1. hafnium tungsten oxide (HfWO5) (Cm, monoclinic): PBE calculated VBM–CBM gap 0.90 eV
2. LaPb2NbO6 (Pmm2): r2SCAN mean atomic volume 17.5 Å3/atom
3. Cu2O (Pn-3m): LDA mean atomic volume 12.2 Å3/atom [measured: volume 12.96 Å³/atom (diffraction)]
4. thulium chromium iridium arsenide (Tm2Cr3Ir9As7) (P-6, hexagonal): PBE mean atomic volume 16.2 Å3/atom
5. ScCu2InO4 (P-3m1), -1% biaxial strain in the (0001) plane: PET-OMAD-S+D3(BJ) (machine-learned potential) E_strain 1.715 meV per atom, average in-plane normal stress (+ tensile, − compressive) -2.178 GPa
6. lithium mercury phosphide (LiHgP) (F-43m, cubic): PBE ΔE_f -0.29 eV/atom
7. Cd2HgSeTe2 (I-4m2, tetragonal): r2SCAN mean atomic volume 33.0 Å3/atom
8. α-tin monoxide (P4/nmm, tetragonal), (001) plane strained biaxially by -1.6%: LDA DOS within ~0.2 eV of E_F 0.076 states/eV per atom, E_strain 5.343 meV per atom, average in-plane normal stress (+ tensile, − compressive) -3.205 GPa
9. Ti3InN4 (Pm-3m): PBEsol cell length a 4.333 Å, density ρ 6.417 g/cc, mean nearest-neighbour distance 2.167 Å
10. Sr4Cl5F3 (P-43m, cubic): HSE06@PBE calculated E_g^dir 6.495 eV
11. magnesium tin nitride (P3m1, trigonal), under 4 GPa pressure: MACE-MPA-0 (machine-learned potential) minimum optical phonon frequency ω_min at the Γ point (imaginary modes negative) 116.3 cm^-1
12. MgZn3O4 (Amm2), -3.6% uniaxial strain along [010]: PBEsol (remark: doubtful) orientationally averaged electronic relative permittivity ε_r,∞ 4.556, long-wavelength index of refraction (isotropic average) 2.135
13. W2TiGeSi5 (I4mm, tetragonal), (001) plane strained biaxially by +3%: PBEsol calculated VBM–CBM gap 0.00 eV
14. ScSbSeTe2, 2D sheet, uniaxial Δa/a_0 = +0.5%, with a the shortest lattice vector: LDA (remark: doubtful) electron affinity (EA) 5.29 eV
15. tungsten vanadium nitride (WVN2) (C2/c, monoclinic): PET-OMat-S (machine-learned potential) K_0 346 GPa
16. cesium lithium indium bromide (Cs2LiInBr6) (P4/mmm, tetragonal): PBEsol hole effective mass (harmonic mean over directions) 1.299 m_e
17. CaPbZrTiO6 (Pm, monoclinic), (010) biaxial strain, ε_∥ = +3%, ε_⊥ = 0: PBE (remark: doubtful) hole effective mass (harmonic mean over directions) 1.633 m_e
18. GST (Cm, monoclinic): LDA ΔE_f -0.05 eV/atom [measured: Ge2Sb2Te5 (layered tetradymite-like, P-3m1): formation enthalpy -96.16 kJ/mol (298 K, silver-saturated, extrapolated from 455-505 K, EMF of galvanic cells)]
19. lead cadmium tin sulfide (Pb3CdSn2S6) (Cmmm, orthorhombic), (100) plane strained biaxially by +0.75%: r2SCAN (remark: doubtful: the average over energy may be far from the value at the Fermi level itself, and can even change the other way) DOS within ~0.4 eV of E_F 0.024 states/eV per atom
20. RuAl2 intermetallic (I4/mmm, tetragonal): r2SCAN elastic modulus C44 182.9 GPa, ν_VRH 0.203, v_L (polycrystal) 7.659 km s⁻¹, transverse acoustic velocity v_T in polycrystalline form 4.676 km s⁻¹, Debye characteristic temperature from elastic data 642.5 K [measured: RuAl2 (orthorhombic TiSi2 type, Fddd): Debye temperature 520 K (ceramic, from elastic constants, ultrasonic pulse echo)]
21. ZrTa2 intermetallic (Fmmm, orthorhombic): PET-OMAD-S (machine-learned potential) G_H 22.18 GPa, VRH-averaged elastic modulus E 63.10 GPa, ν_VRH 0.422, v_L (polycrystal) 3.515 km s⁻¹, transverse acoustic velocity v_T in polycrystalline form 1.290 km s⁻¹, Debye characteristic temperature from elastic data 164.0 K
22. gold aluminum gallium sulfide (Au3Al2GaS6) (Cm, monoclinic): PET-OMat-S (machine-learned potential) G_H 9.06 GPa, VRH-averaged elastic modulus E 25.03 GPa, ν_VRH 0.382, v_L (polycrystal) 2.967 km s⁻¹, transverse acoustic velocity v_T in polycrystalline form 1.296 km s⁻¹, Debye characteristic temperature from elastic data 152.6 K
23. ordered Cd2N3I0.5Cl0.5 (C2, monoclinic): PET-OMat-S (machine-learned potential) (remark: doubtful: it relaxed to a cell whose proportions differ from the given one's by over 8%) ΔE_f 0.41 eV/atom
24. cubic spinel cadmium indate, +1% [110] uniaxial strain: PBE E_strain 0.519 meV per atom, uniaxial normal stress (compression negative) 1.238 GPa